DFT results

Formula  Symmetry  Case  Theory  Remark  Result  observed
InGa₃As₂Sb₂  Pm, No. 6  +2.25% shear, axes [001] and [010]  DFT (PBE)  doubtful  average DOS within approximately ±0.2 eV of the Fermi level 0.069 states/eV per atom  -
AlN  P6₃/mmc, No. 194  +1.5% [112̄0] uniaxial strain, lateral dimensions fixed  PBEsol+D3  doubtful  electron band mass 0.43 mₑ  -
AsVSe₄  -  sheet  HSE06 hybrid DFT  doubtful: this k-mesh is coarse for a metal  work function 5.42 eV  -
Mg₃Al₅  P2/m, No. 10  -  r2SCAN meta-GGA  doubtful  average DOS within approximately ±0.2 eV of the Fermi level 0.357 states/eV per atom  -
ScAuTi2O6  I-42m  -  optB88-vdW  -  electron band mass 0.53 mₑ  -
BaCa3O4  C2/m  -0.75% biaxial strain in the (010) plane  DFT (PBEsol)  -  mean atomic volume 15.3 Å³/atom  -
2H-Au  -  under biaxial strain of +1.6% in the (112̄0) plane, other dimensions fixed  PBE+D3  doubtful  average DOS within approximately ±0.2 eV of the Fermi level 0.316 states/eV per atom; E_strained − E_unstrained 7.432 meV/atom  -
P4SeS5  Cm  at 1 GPa  PBE+D3(BJ)  without LO-TO splitting  maximum zone-center phonon frequency (no LO-TO splitting) 435 cm-1  -
isoferroplatinum (Pt₃Fe)  -  -  r2SCAN meta-GGA  not the ground state  mean atomic volume 14.7 Å³/atom  volume = 14.42 Å³/atom (diffraction)
NiAs-type MoN  -  (0001) plane strained biaxially by +2.25%  PET-OMat-S (machine-learned potential)  -  mean atomic volume 10.4 Å³/atom  unstrained MoN (P63mc): volume = 10.01 Å³/atom (diffraction)
MgCdZn₈O₁₀  P3m1, No. 156  under uniaxial strain of +1% in the [11̄00] direction  DFT (PBEsol)  -  E_strained − E_unstrained 0.379 meV/atom; σ (uniaxial, tension positive) 1.092 GPa  -
AuCuSn₂  P3̄m1, No. 164  -  DFT (PBE)  -  mean atomic volume 21.7 Å³/atom  -
YIn₂GaN₄  I4/mmm, No. 139  -  DFT (PBE)  -  mean atomic volume 12.8 Å³/atom  -
HgZnSSe  P3m1, No. 156  -  HSE06 hybrid DFT  -  computed smallest valence-to-conduction band gap at the same k-point 0.828 eV  -
B₄N₃P  Cm, No. 8  (001) plane strained biaxially by +1.5%  r2SCAN meta-GGA  -  electron band mass 0.44 mₑ  -
InSb₃Se₂Te₄  Cm, No. 8  -  MACE-MPA-0+D3(BJ) (machine-learned potential)  -  bulk modulus B 33 GPa  -
ordered MoS₀.₂₅Se₁.₇₅  Cm, No. 8  under 2 GPa pressure  PBE+D3(BJ)  -  computed smallest valence-to-conduction band gap at the same k-point 1.103 eV  -
ordered Sb₂Se₀.₇₅Te₀.₂₅  P3m1, No. 156  under biaxial strain of -3.6% in the (0001) plane, other dimensions fixed  r2SCAN meta-GGA  -  average nearest-neighbor distance 2.863 Å; shortest center-to-vertex distance in the Te coordination polyhedron 2.991 Å; d_max from Te to its first coordination shell 3.487 Å  -
Pb2TiSnO6  Pmm2  -  DFT (PBEsol)  -  electron band mass 0.60 mₑ  -
orthorhombic MgSiN2  Pna21  +2% uniaxial strain along [100]  HSE06@PBE  -  computed smallest valence-to-conduction band gap at the same k-point 5.843 eV  MgSiN2 (Pna21): smallest direct gap = 6.35 eV (film, optical transmittance)
Ti₂NbN₃  I4/mmm, No. 139  (001) plane strained biaxially by +2.4%  r2SCAN meta-GGA  -  average DOS within approximately ±0.2 eV of the Fermi level 0.441 states/eV per atom  -
IrAgCd₄Al₂  R3m, No. 160  under 15 GPa pressure  DFT (PBEsol)  -  mean atomic volume 15.7 Å³/atom  -
WMoO6  P4/n  +1% uniaxial strain along [100]  DFT (PBEsol)  -  cell length c 7.930 Å; density ρ 5.737 g/cm³; average nearest-neighbor distance 1.817 Å; shortest center-to-vertex distance in the Mo coordination polyhedron 1.732 Å; d_max from Mo to its first coordination shell 1.896 Å; mean lateral strain ε_lat -0.049 %  -
MgHgZn₂Te₄  P4̄m2, No. 115  under uniaxial strain of -1.5% in the [100] direction  HSE06 hybrid DFT  -  computed smallest valence-to-conduction band gap at the same k-point 1.412 eV  -